Computed values

β-Si₃N₄, (0001)-plane biaxial strain: +1.5% by GFN1-xTB (tight binding) → cell volume per atom 12 A^3/atom; vs experimental value: unstrained Si3N4 (P63/m): volume = 10.39 Å³/atom (200 K, diffraction)